Computed values

crystal & symmetry & system & functional & remark & result & measured \\
\hline
B1 lead telluride & - & (0 0 1) facet, 16.1 Å thick & DFT-PBE & - & calculated direct gap E$_g$,dir 0.809 eV & bulk PbTe (rocksalt, Fm-3m): smallest direct gap = 0.32 eV (300 K) \\
Sr-Ag compound SrAg$_2$ & Imma, No. 74 & - & DFT-PBE & - & average volume per atom 26.3 Å^3/atom & volume = 25.57 Å³/atom (diffraction) \\
PtNiSi2 & Pmn21 & (100) surface, 7.0 Å film & DFT-PBEsol & - & average nearest-neighbor distance 2.303 Å; z$_{max}$ − z$_{min}$ of the slab's atomic positions 5.253 Å; shortest interatomic distance d$_{min}$ 2.229 Å & - \\
ordered Hf$_{0.5}$Ti$_{0.5}$Si & Pmn2$_1$, No. 31 & - & DFT-PBEsol & - & average volume per atom 15.6 Å^3/atom & - \\
LaKSiS$_4$ & P2$_1$/m, No. 11 & - & DFT-r2SCAN & - & a-axis lattice constant 6.612 Å; unit cell dimension b 6.617 Å; cell length c 8.710 Å; lattice parameter β (conventional cell) 107.1 ° & - \\
In5P2AsSb2 & Cm & neutral In vacancy (next to 1 As and 3 Sb), 30-atom cell & DFT-PBEsol & doubtful: the moment doesn't fit the electron count, so bands are partly filled on this k-mesh & total spin magnetic moment of the cell 0.536 μB; highest spin moment of any atom 0.060 μB & - \\
titanium dioxide(B) & - & (0 0 1) facet, 6.3 Å thick & DFT-PBEsol & - & electron affinity (EA) 4.37 eV & TiO2 (rutile, P42/mnm): electron affinity = 3.9 eV (approximate) \\
w-BN & P63mc & (11-20) surface, 6.4 Å film & DFT-PBEsol & - & average nearest-neighbor distance 1.491 Å; z$_{max}$ − z$_{min}$ of the slab's atomic positions 5.011 Å; shortest interatomic distance d$_{min}$ 1.413 Å & - \\